Task: estimate the GGA-PBEsol result for nitrogen incorporated on the oxygen sublattice (next to 1 Ir and 2 Pt) in IrPtO4 (No. 65) (substituted fraction x = 1/16).
Answer: a 6.378 Å, b-axis length 6.364 Å, c 3.175 Å, mean distance between the dopant and its 3 nearest neighbours 1.943 Å and per-atom volume change ΔV/V0 -0.223 %

Task: estimate the GGA-PBEsol result for fluorite-type PtAl2(311) surface (film thickness 10.7 Å).
Answer: avg. NN distance rNN 2.488 Å, extent of the slab's atomic coordinates along the surface normal 9.517 Å and separation of the closest pair of atoms 2.433 Å

Task: estimate the LDA result for CdCl2 (No. 166).
Answer: mean atomic volume 23 Å3/atom
In experiments on it, the volume is 24.94 Å³/atom (diffraction).

Task: estimate the GGA-PBE result for germanium incorporated on the silicon sublattice (next to 4 Si and 4 Ti) in C49 TiSi2 (No. 63) (25% Ge-doped).
Answer: electronic DOS in a window of about ±0.4 eV centered on the Fermi energy 0.320 states/eV per atom

Task: estimate the GGA-PBEsol result for W2CuAl5 (No. 65) (+1.6% biaxial strain in the (110) plane).
Answer: electronic DOS in a window of about ±0.4 eV centered on the Fermi energy 0.174 states/eV per atom

Q: What does PET-OMat-S (machine-learned potential) give for cadmium incorporated on the scandium sublattice (site 1 of 3) in YSc2N3 (No. 12) (substituted fraction x = 1/8)?
A: The substitution energy E_sub is 5.8 eV.

Task: estimate the r²SCAN result for hcp Al.
Answer: a 2.813 Å and c 4.669 Å

Q: What does rev-vdW-DF2 give for the (11-20) surface of TaW2N3 (P-6m2) (8.7 Å film)?
A: The electronic DOS in a window of about ±0.2 eV centered on the Fermi energy is 0.509 states/eV per atom.

Task: estimate the PET-OMat-S (machine-learned potential) result for La3LuO6(11-20) surface (No. 156) (film thickness 5.8 Å).
Answer: surface energy σ 1.0 J/m²

Q: What does GGA-PBE give for NbSiAs(100) surface (No. 129) (film thickness 10.4 Å)?
A: The work function φ is 4.3 eV.

Task: estimate the HSE result for K4BePAs(11-20) surface (No. 160) (film thickness 5.7 Å).
Answer: ionisation energy 2.2 eV

Task: estimate the RPBE result for SrMgAlTaO6 (F-43m) (remark: doubtful: it includes the strain energy of another functional's geometry).
Answer: ΔE_mix vs. Fm-3m Sr2AlTaO6 and Fm-3m Mg2AlTaO6 10.19 meV per atom

Task: estimate the PBE+D3(BJ) result for a sheet of AgSO3F (C2/m) (1 layer).
Answer: calculated band gap 2.3 eV

Q: What does GGA-PBE give for Ba2PbTiO6 (Cm)?
A: The calculated widest gap in the density of states around EF is 0.776 eV and the calculated occupied-unoccupied gap is 0.776 eV.

Task: estimate the GGA-PBE result for hexagonal FeGe(10-10) surface (No. 191) (film thickness 5.7 Å).
Answer: work function φ 4.4 eV

Task: estimate the PET-OMat-S (machine-learned potential) result for PtNi2CuAl6 (P3m1).
Answer: bulk modulus B 127 GPa

Q: What does GGA-PBEsol give for Pb2ZrTiO6 (I4mm) (remark: doubtful: the cell and its end members may not have kept one structure)?
A: The ΔE_mix vs. P4mm PbTiO3 and P4mm PbZrO3 is 4.032 meV per atom.

Q: What does PBE+rVV10L give for a neutral oxygen vacancy defect (next to 2 Sn) in Ba2ZrSnO6 (No. 123) (30-atom simulation cell, with respect to the elemental phases) (remark: doubtful: it includes the strain energy of another functional's geometry)?
A: The defect formation energy is 4.4 eV.

Task: estimate the MACE-MPA-0+D3(BJ) (machine-learned potential) result for Rh2O3(II)-type In2O3(010) surface (film thickness 11.2 Å).
Answer: surface energy σ 1.6 J/m²

Task: estimate the GGA-PBEsol result for FeCoNi(010) surface (No. 44) (film thickness 7.0 Å).
Answer: electronic DOS in a window of about ±0.2 eV centered on the Fermi energy 1.177 states/eV per atom, spin polarization near the Fermi level -69.12 % and largest local magnetic moment (spin contribution) 2.796 μB

Q: What does WC give for cadmium incorporated on the gold sublattice (next to 4 Ag and 8 Cu) in Au2Ag3Cu3 (No. 99) (substituted fraction x = 1/8)?
A: The electronic DOS in a window of about ±0.4 eV centered on the Fermi energy is 0.264 states/eV per atom.

Q: What does GGA-PBEsol give for NaAg2Al3O6 (No. 12)?
A: The mean atomic volume is 10 Å3/atom.

Q: What does PW91 give for a neutral magnesium vacancy defect (site 1 of 3) in ordered Mg0.75Cd0.125Zn0.125O (No. 123) (32-atom simulation cell, with respect to the elemental phases) (remark: doubtful: it includes the strain energy of another functional's geometry)?
A: The defect formation energy is 7.4 eV.

Q: What does HSE06@PBE give for the (110) face of periclase (MgO) (film thickness 8.8 Å)?
A: The ionisation energy is 6.0 eV.
As measured, MgO (Fm-3m) has an ionisation energy of 6.7 eV (MIES).

Q: What does LDA give for BN (No. 187)?
A: The mean atomic volume is 9 Å3/atom.
Experimentally, BN (F-43m) has a volume of 5.91 Å³/atom (diffraction).

Task: estimate the GGA-PBEsol result for Ti2VFe3 (No. 164).
Answer: net magnetization 0.1 μB/atom

Task: estimate the GGA-PBEsol result for Ca2GaSb(010) surface (No. 38) (film thickness 4.6 Å).
Answer: surface energy σ 0.9 J/m²

Task: estimate the LDA result for a sheet of NbWTe3S.
Answer: avg. NN distance rNN 2.570 Å, distance between the outermost atomic planes 3.885 Å, a 3.329 Å, b-axis length 5.987 Å, avg. distance from S to its 3 NNs 2.393 Å and avg. distance from Te to its 3 NNs 2.756 Å

Task: estimate the GGA-PBE result for the (100) surface of MoGeSi (I4mm) (11.4 Å film).
Answer: electronic DOS in a window of about ±0.2 eV centered on the Fermi energy 0.585 states/eV per atom

Q: What does PET-OMat-S (machine-learned potential) give for PdP2 (No. 15)?
A: The mean atomic volume is 17 Å3/atom.

Q: What does GGA-PBE give for indium incorporated on the magnesium sublattice (site 2 of 2) in ordered Mg0.5Cd0.25Zn0.25O (No. 8) (substituted fraction x = 1/8)?
A: The a is 12.36 Å, the b-axis length is 3.394 Å, the c is 5.912 Å, the mean distance between the dopant and its 4 nearest neighbours is 2.130 Å and the per-atom volume change ΔV/V0 is 2.453 %.

Task: estimate the GGA-PBEsol result for ordered CdS0.5Se0.5 (No. 123) (remark: doubtful).
Answer: electronic DOS in a window of about ±0.2 eV centered on the Fermi energy 0.115 states/eV per atom